Simulation summary

We ran DFT-PBEsol on tetragonal Ga3PAs2 (I-4m2) and found that its theoretical smallest direct gap is 0.769 eV. We ran GW (G0W0@PBEsol) on tetragonal aluminum tantalate (AlTaO4) (P-4m2) (on the lattice of ScTaO4) and found that its theoretical band gap is 4.26 eV. We ran DFT-PBEsol on cubic Cs2LuAgI6 (Fm-3m) and found that its formation energy is -1.39 eV/atom. We ran WC on trigonal Ru2Rh3Co3 (P3m1) and found that its net magnetic moment is 0.73 μB/atom. We ran DFT-PBEsol on 2H-barium manganite (P63/mmc) (-1% biaxial strain in the (10-10) plane) (remark: not the ground state) and found that its volume is 13.3 Å³/atom. Measurements on unstrained BaMnO3 (P63/mmc) find a volume of 13.54 Å³/atom (diffraction). We ran DFT (LDA) on monoclinic SiGe5N8 (Pm) (+1.5% biaxial strain in the (001) plane, other dimensions held) and found that its mean distance to the nearest neighbour is 1.818 Å, its shortest distance from N to its first shell of neighbours is 1.742 Å and its longest distance from N to its first shell of neighbours is 1.883 Å. When tetragonal Co2InSn (P4mm) (at 4 GPa) is calculated with DFT-PBEsol, the volume is 15.4 Å³/atom. We ran rVV10 on monoclinic HfTi2NbSi8 (Pm) and found that its density of states within about 0.4 eV of the Fermi level is 0.375 states/eV per atom. When tetragonal ScAlN2 (P4/mmm) is calculated with GW (G0W0@PBE), the theoretical smallest direct gap is 1.819 eV. When tetragonal SbGa2P3 (I-4m2) is calculated with PBE+SOC, the density of states within about 0.2 eV of the Fermi level is 0.412 states/eV per atom. We ran DFT-r2SCAN on CuZr (Cm) (+1% biaxial strain in the (001) plane) and found that its density of states within about 0.2 eV of the Fermi level is 0.893 states/eV per atom, its energy relative to the unstrained cell is 1.626 meV/atom and its mean in-plane stress, positive in tension is 1.503 GPa. When monoclinic V6GaAl5 (C2/m) is calculated with PET-OMAD-S (machine-learned potential) (remark: doubtful: it relaxed to a cell whose proportions differ from the given one's by over 8%), the volume is 13.8 Å³/atom. We ran DFT-PBE on hexagonal IrPdGe (P63/mmc) and found that its density of states within about 0.2 eV of the Fermi level is 0.538 states/eV per atom. When trigonal Cd2SeTe (P3m1) is calculated with PET-OMat-S (machine-learned potential), the lowest optical phonon at the zone centre (negative if imaginary) is 31.95 cm⁻¹. When Hf2TiVO8 (Cm) is calculated with DFT-PBEsol, the largest spin moment on one atom is 0.914 μB. When hexagonal Na6SbBi (P-6m2) (+2% uniaxial strain along [0001]) is calculated with DFT-PBEsol, the lowest optical phonon at the zone centre (negative if imaginary) is 39.65 cm⁻¹.